Calculated properties

| Crystal | Symmetry | Theory | Elastic constant C33 [GPa] | Elastic constant C44 [GPa] | Elastic constant C66 [GPa] | expt. |
|---|---|---|---|---|---|---|
| AlB2-type TaB2 | P6/mmm, no. 191 | r²SCAN | 455 | 220 | 238 | - |
| rock-salt HfN | - | r2SCAN+rVV10 | 630 | 126 | 126 | C44 150 GPa (295 K, neutron scattering) |
| Bi4Si3O12 | I-43d, no. 220 | rVV10 | 146 | 48.1 | 48.1 | - |
| Ti2GaN | P63/mmc | RPBE | 264 | 113 | 107 | - |